DFT (PBEsol) predicts that MgTiFe4 (F-43m, #216) (remark: doubtful) has a volume of 12.4 Å³/atom. HSE06 hybrid DFT predicts that MnVF6 (R-3, #148) (remark: doubtful: it relaxed to a cell whose proportions differ from the given one's by over 8%) has a net moment of 0.75 μB/atom. mBEEF gives Ta3Ru (P4/mmm) a calculated band gap of 0.00 eV. r2SCAN meta-GGA predicts that BaCa4Cd (P4/mmm) has an energy of formation of -0.10 eV/atom. Experiment gives TiSi2 (Fddd) a volume of 14.14 Å³/atom (diffraction). HSE06 hybrid DFT predicts that C49 titanium disilicide has a volume of 14.0 Å³/atom. Experimentally, unstrained ZnTe (cubic, F-43m) has a band gap of 2.26 eV (300 K). GLLB-SC gives ZnTe (zinc telluride) (F-43m, #216) (-0.8% uniaxial deformation along [111]) a calculated band gap of 1.92 eV. HSE06 hybrid DFT predicts that MgGa2Si2 (I4/mmm, #139) has an energy of formation of 0.25 eV/atom. G0W0+BSE predicts that SrB2SiS6 (P1, #1) has a refractive index at 589 nm with excitons of 2.464. In the lab, Nb3In (Pm-3n) at ambient pressure shows a volume of 18.64 Å³/atom (diffraction). PET-MAD-S 1.6 (machine-learned potential) gives Nb3In (Pm-3n) (at 3 GPa) a volume of 18.4 Å³/atom. As measured, unstrained MgSiAs2 (I-42d) has a band gap of 1.83 eV. HSE06 hybrid DFT gives chalcopyrite magnesium silicon arsenide (-1.5% (001) biaxial strain) a calculated smallest direct gap of 1.964 eV, an energy relative to the unstrained cell of 2.611 meV/atom and a mean in-plane stress, positive in tension of -1.210 GPa. r2SCAN+rVV10 gives BSe (boron monoselenide) (Fmm2, #42) an energy relative to the R-3m structure of 20.46 meV/atom. rVV10 predicts that Te2O3F2 (P-1, #2) (+1% (001) biaxial strain) has a lowest optical phonon at the zone centre (negative if imaginary) of 68.62 cm⁻¹. r2SCAN+D3(BJ)-ATM gives BaMgO2 (P3121, #152) (remark: without LO-TO splitting) a top optical phonon of 645 cm-1. Measurements on unstrained MoN (phase not stated) find a band gap of 0 eV (a metal, no gap). LAK gives MoN (molybdenum mononitride) (P63/mmc, #194) (-2.4% (10-10) biaxial strain) a calculated band gap of 0.00 eV. r2SCAN meta-GGA gives Ca4NSbTe (Cmcm, #63) a lowest optical phonon at the zone centre (negative if imaginary) of 78.56 cm⁻¹, a mean electronic relative permittivity of 7.221 and a long-wavelength refractive index (mean over directions) of 2.687. r2SCAN meta-GGA gives InB4P5 (Imm2, #44) a volume of 13.9 Å³/atom. HSE06 hybrid DFT gives PbZn3Se3Te (P3m1, #156) a calculated band gap of 1.24 eV. BEEF-vdW predicts that Au2Cd (Immm) has a volume of 19.6 Å³/atom. r2SCAN+D3(BJ) predicts that Hg2SbPO4I2 (Pm, #6) (remark: doubtful: the cell and its end members may not have kept one structure) has an energy of mixing from HgSbO2I and HgPO2I in the P21/m structure of 20.80 meV/atom. HSE06 hybrid DFT predicts that CaCdPH (R-3m, #166) (remark: without LO-TO splitting) has a top optical phonon of 1188 cm-1. rMS-RPBEl predicts that Cs3AgAuCl2Br3 (I4mm) (remark: doubtful: the cell and its end members may not have kept one structure) has an energy of mixing from Cs3Ag2Cl2Br3 and Cs3Au2Cl2Br3 in the I4/mmm structure of 1.560 meV/atom. Experimentally, ScAlO3 (Pnma) has a volume of 9.30 Å³/atom (293 K, diffraction). r2SCAN meta-GGA predicts that ScAlO3 (scandium aluminate) (P21/m, #11) has a volume of 11.8 Å³/atom. DFT (PBEsol) predicts that SiSn (Cm, #8) (under an applied pressure of 1.5 GPa) has a volume of 26.0 Å³/atom. DFT-LDA gives NiAs-type chromium(II) selenide (remark: not the ground state) a net moment of 1.31 μB/atom. Measurements on SrZrO3 (Pnma) find a volume of 13.79 Å³/atom (diffraction). r2SCAN meta-GGA predicts that SrZrO3 (strontium zirconate) (R-3, #148) has a volume of 15.0 Å³/atom. DFT (PBEsol) predicts that Sc2SnSe (R-3m, #166) has an energy of formation of -1.15 eV/atom. PET-OMat-S (machine-learned potential) predicts that WNb2AlC2 (P3m1, #156) has a volume of 13.3 Å³/atom. HSE06 hybrid DFT gives Sr2RuAlO6 (Fm-3m, #225) (+1.5% (001) biaxial strain) (remark: not the ground state) a density of 5.751 g/cm³, a mean distance to the nearest neighbour of 2.077 Å, a shortest distance from Al to its first shell of neighbours of 1.874 Å, a longest distance from Al to its first shell of neighbours of 1.947 Å and a strain normal to the (001) plane of -1.100 %. PET-OMat-S (machine-learned potential) gives Hg2Zn4S5Se (R3m, #160) a shear modulus (Hill average) of 24.82 GPa, a Young's modulus (Hill average) of 65.25 GPa, an elastic constant C11 of 89.48 GPa, an elastic constant C12 of 43.30 GPa, an elastic constant C13 of 37.25 GPa and an elastic constant C33 of 115.1 GPa. Experiment gives TiO2 (I41/amd) a thermal conductivity of 13.9 W/(m K) (film, 345 nm, in the basal plane, 295 K, beam-offset time-domain thermoreflectance). Experiment gives TiO2 (anatase, I41/amd) a thermal conductivity of 5.7 W/(m K) (300 nm polycrystalline sputtered film, through-thickness, electrical conductivity below 3 S/m, pulsed light heating thermoreflectance). r2SCAN meta-GGA predicts that anatase titanium dioxide has a mean lattice thermal conductivity at 300 K of 11.46 W/(m K), a lattice thermal conductivity across the c axis at 300 K of 13.68 W/(m K) and a mean lattice thermal conductivity at 300 K with a single isotope of each element of 11.50 W/(m K). PET-MAD-S 1.6 (machine-learned potential) predicts that Rb2LiAlF6 (P-3m1) (-1% biaxial strain in the (11-20) plane) (remark: without LO-TO splitting) has a top optical phonon of 727 cm-1. DFT-LDA gives InGa3Te2S2 (P3m1, #156) a bulk modulus of 31 GPa.